Computed values

Al5N2Sb3 [Imm2, orthorhombic] | r²SCAN+D4 | N(E) within ~0.4 eV of E_F: 0.147 states/eV per atom
LiNbRhTl [F-43m, cubic] | DFT (PBEsol) | bulk modulus: 151 GPa
BaSrMgAs2 [Cm] | DFT (PBEsol) (remark: doubtful) | ε_s: 17
Bi3SbTe4I4 [P3m1, trigonal] | HSE06+D3(BJ) | bulk modulus: 27 GPa
GaPOSeS2 [P1, triclinic] | DFT (PBEsol) (remark: doubtful) | hole effective mass (harmonic mean over directions): 1.224 m_e
lead tetragermanate [C2, monoclinic] | r²SCAN+rVV10 | ΔH_f: -1.8 eV atom⁻¹
ordered In0.5Al0.5P [P3m1, trigonal], -1.5% uniaxial strain along [0001] | QSGW | computed bandgap: 2.5 eV; vs measured: In0.5Al0.5P (zincblende random alloy, F-43m): smallest direct gap = 2.6 eV (film, low-temperature optical absorption)
Zn3Hg3Se2S4 [Cm, monoclinic] | DFT (PBEsol) | hole effective mass (harmonic mean over directions): 0.124 m_e | Hill shear modulus: 21.95 GPa | E_VRH: 59.06 GPa | ν (Hill average): 0.346 | polycrystalline longitudinal sound velocity: 3.791 km s⁻¹
Pb7Sn3 [C2/m, monoclinic], -1% biaxial strain in the (001) plane | DFT (PBEsol) | cell volume per atom: 29 Å^3/atom
Ag7Sn [Fm-3m, cubic], +0.5% biaxial strain in the (111) plane | DFT (r2SCAN) | a: 8.335 angstrom | ρ: 10.03 g/cm3 | mean NN distance: 2.938 angstrom | shortest Ag nearest-neighbour distance: 2.938 angstrom | d_max from Ag to its first coordination shell: 2.955 angstrom | strain along the (111) plane normal: -0.376 %
W3Cr [Fm-3m] | DFT (PBEsol) | bulk modulus: 308 GPa
AgLa2Y [I-4m2, tetragonal], on the lattice of MgLa2Y | DFT (PBEsol) | frequency of the lowest Γ-point optical mode (negative values denote imaginary frequencies): -26.97 cm^-1
In2AlGaP2Sb2 [Cm, monoclinic], -2.4% biaxial strain in the (010) plane | DFT (PBEsol) | frequency of the lowest Γ-point optical mode (negative values denote imaginary frequencies): 35.55 cm^-1
Cd3HgSSe2Te [Cm, monoclinic] | DFT (PBEsol) | Hill shear modulus: 15.27 GPa | E_VRH: 41.64 GPa | maximum zone-centre vibrational frequency of the computational cell: 264.4 cm^-1 | energy of mixing ΔE_mix (reference states: Cd4SSe2Te and Hg4SSe2Te, both in space group I-42m): 2.739 meV/atom | ν (Hill average): 0.363 | polycrystalline longitudinal sound velocity: 3.394 km s⁻¹
bct Si [I4/mmm], at 6 GPa | DFT (PBEsol) (remark: without LO-TO splitting) | highest optical phonon frequency at Γ: 574 cm^-1; vs measured: Si (Fd-3m) at ambient pressure: highest zone-centre phonon = 520 cm⁻¹ (Raman scattering)
TaNiRhZn [I-4m2, tetragonal] | DFT (PBEsol) | elastic modulus C13: 189.5 GPa | elastic modulus C33: 337.2 GPa | elastic modulus C44: 99.84 GPa | c-axis unscreened plasma energy: 1.141 eV | ρλ along the c-axis: 86.55 10⁻¹⁶ Ω m² | ν (Hill average): 0.364
LiTiPdGa [F-43m, cubic] | PET-OMAD-S (machine-learned potential) | bulk modulus: 120 GPa
CaLu2O4 [Cmcm] | PET-OMAD-S (machine-learned potential) | cell volume per atom: 13 Å^3/atom; vs measured: CaLu2O4 (Pnma): volume = 13.29 Å³/atom (diffraction)
CsRb2I3 [P-3m1, trigonal] | hybrid DFT (HSE06) (remark: without LO-TO splitting) | highest optical phonon frequency at Γ: 85 cm^-1
hafnium monosilicide [P6_3/mmc, hexagonal] | DFT (r2SCAN) | N(E) within ~0.2 eV of E_F: 0.149 states/eV per atom | relative energy E_rel (reference: Pnma structure): 648.0 meV/atom
barium silicide [P6/mmm, hexagonal], +0.5% uniaxial strain along [11-20] | MACE-MPA-0 (machine-learned potential) (remark: without LO-TO splitting) | highest optical phonon frequency at Γ: 304 cm^-1; vs measured: BaSi2 (orthorhombic, Pnma): highest zone-centre phonon = 486 cm⁻¹ (film, Raman microscopy)
ScVB4 [P6/mmm] | DFT (PBEsol) | N(E) within ~0.2 eV of E_F: 0.196 states/eV per atom | Hill shear modulus: 247.6 GPa | E_VRH: 555.2 GPa | elastic modulus C11: 624.2 GPa | elastic modulus C12: 69.10 GPa | elastic modulus C13: 97.37 GPa
ordered Ta0.5Nb0.5Mo [P4/mmm, tetragonal] | DFT (PBEsol) | Debye temperature derived from elastic moduli: 360.2 K
Sn5Si [P-62m, hexagonal] | DFT (PBEsol) | computed bandgap: 0.0 eV